DFT results

compound	symmetry	case	functional	result	observed
argutite (germanium dioxide)	-	(001) surface, 4.4 Å film	DFT-PBE	calculated E_gap 0.6 eV	bulk GeO2 (rutile, P42/mnm): band gap 4.68 eV (10 K, optical absorption)
NbTa2Ti2HfN6	Pmm2	-	DFT-r2SCAN	N(E) within ~0.4 eV of E_F 0.379 states/eV per atom	-
AsP2N5	Cm	-	GLLB-SC	electron band mass 0.45 m0	-
CdMg2 (001) surface	Cmcm	10.1 Å film	DFT-PBE	mean nearest-neighbor separation 3.082 Å; slab thickness between the outermost nuclei 8.003 Å; minimum distance between any two atoms 3.045 Å	-